Computed values

With PET-OMat-S (machine-learned potential), we obtain for RuCu (No. 221) (remark: without LO-TO splitting) a highest optical phonon frequency at Γ of 254 cm⁻¹.

Calculations on Ga6P3As2Sb (No. 1) with MACE-MPA-0+D3(BJ) (machine-learned potential) (remark: without LO-TO splitting) yield a highest optical phonon frequency at Γ of 366 cm⁻¹.

Calculations on Na4BaS2Br2 (P4/mmm) with PET-MAD-S 1.6 (machine-learned potential) (remark: without LO-TO splitting) yield a highest optical phonon frequency at Γ of 303 cm⁻¹.

Calculations on CaSi6 (No. 63) with PET-OMat-S (machine-learned potential) (remark: without LO-TO splitting) yield a highest optical phonon frequency at Γ of 442 cm⁻¹.

Calculations on InAlAsSb (No. 156) with SevenNet-0 (machine-learned potential) (remark: without LO-TO splitting) yield a highest optical phonon frequency at Γ of 301 cm⁻¹.

Calculations on Al2NP (No. 156) (under 10 GPa) with PBE (remark: without LO-TO splitting) yield a highest optical phonon frequency at Γ of 758 cm⁻¹.

With PBEsol, we obtain for Li2BiGaO4 (No. 164) (remark: without LO-TO splitting) a highest optical phonon frequency at Γ of 900 cm⁻¹.

Calculations on B2NP (No. 187) with r2SCAN+D4 (remark: without LO-TO splitting) yield a highest optical phonon frequency at Γ of 1367 cm⁻¹.

Calculations on SiWO5 (No. 107) with PBEsol (remark: without LO-TO splitting) yield a highest optical phonon frequency at Γ of 1084 cm⁻¹.

Calculations on titanium nitride (TiN) ([110] axis strained uniaxially by +1.5%) with MEAM (force field) (remark: without LO-TO splitting) yield a highest optical phonon frequency at Γ of 485 cm⁻¹.

With PET-MAD-S 1.6+D3(BJ) (machine-learned potential), we obtain for CdI2-type MgBr2 (P-3m1) (remark: without LO-TO splitting) a highest optical phonon frequency at Γ of 320 cm⁻¹.

Calculations on SnGe3 (No. 115) ((100) biaxial strain, ε = +1%) with PBE (remark: without LO-TO splitting) yield a highest optical phonon frequency at Γ of 238 cm⁻¹.

Calculations on beta-silicon nitride ([0001] axis strained uniaxially by +1%) with PBEsol (remark: without LO-TO splitting) yield a highest optical phonon frequency at Γ of 1031 cm⁻¹. Experimentally, unstrained Si3N4 (beta, P63/m) has a highest zone-centre phonon of 1045 cm⁻¹ (ceramic, 300 K, micro-Raman).

With PBEsol, we obtain for cubic PbTiO3 (Pm-3m) (started as Pmmm) (remark: doubtful; without LO-TO splitting) a highest optical phonon frequency at Γ of 487 cm⁻¹. In experiments on PbTiO3 (tetragonal, P4mm), the highest zone-centre phonon is 794 cm⁻¹ (single crystal, A1(LO3) mode, Raman).

Calculations on indium arsenide (InAs) (+1.5% strain along [111], no Poisson relaxation) with PBE (remark: without LO-TO splitting) yield a highest optical phonon frequency at Γ of 198 cm⁻¹. Experimentally, unstrained InAs (F-43m) has a highest zone-centre phonon of 217 cm⁻¹ (at room temperature, by Raman scattering).

With PBE, we obtain for CoFe (No. 221) (remark: without LO-TO splitting) a highest optical phonon frequency at Γ of 260 cm⁻¹.